When the (11-20) surface of CsNaF2 (R-3m) (9.5 Å film) is calculated with HSEsol, the calculated lowest direct bandgap is 5.998 eV.
When NaO3Cl (P2_1/m) is calculated with vdW-DF-C09, the calculated lowest direct bandgap is 4.668 eV.
In the lab, bulk SiO2 (P42/mnm) shows an optical gap of 8.75 eV (single crystal, 290 K, optical absorption threshold). When the (110) surface plane of stishovite (silicon dioxide) (t_film = 14.8 Å) is calculated with LDA, the calculated lowest direct bandgap is 3.955 eV.
When ordered Ge0.5Si0.5O2 (Cmmm) is calculated with HSEsol, the calculated lowest direct bandgap is 4.519 eV.
We ran HSE06@PBE on a 2D sheet of Janus SnSSe (P3m1) (1-layer slab) and found that its calculated lowest direct bandgap is 2.106 eV.
We ran HSE06@PBE on SnZnTe2 (R3m) and found that its calculated lowest direct bandgap is 0.379 eV.
When La3LuO6 (Cm) is calculated with HSE06, the calculated lowest direct bandgap is 5.456 eV.
In experiments on bulk ZnS (2H, P63mc), the band gap is 3.91 eV (2 K, gap at Gamma). When the (11-20) surface plane of hexagonal zinc(II) sulfide (t_film = 7.6 Å) is calculated with PBE+D4, the calculated lowest direct bandgap is 2.804 eV.